DFT results

InCu₂ [No. 38]; vdW-DF; calculated band gap: 0.0 eV
ordered W₀.₇₅Mo₀.₂₅O₃ [No. 148]; HSE06@PBE; calculated band gap: 2.0 eV
Ge2SSe [Pmm2]; PBEsol0; calculated band gap: 1.0 eV; vs experiment: Ge2SSe (alloy, Pnma): band gap = 1.38 eV (polarised absorption and photoreflectance)
Bi2Te3, sheet; PBEsol; calculated band gap: 1.0 eV
Co₃NiSi₈ [No. 166], pressure: 4 GPa; LAK; calculated band gap: 0.0 eV
Na2TaNbO6 [Fm-3m]; PBE; calculated band gap: 1.9 eV
MgTiO₃ (magnesium titanium trioxide) [No. 8]; HSE06; calculated band gap: 4.1 eV; vs experiment: MgTiO3 (R-3): band gap = 3.7 eV (298 K)
MnAl [Pm-3m], on the lattice of MnPt; WC; calculated band gap: 0.0 eV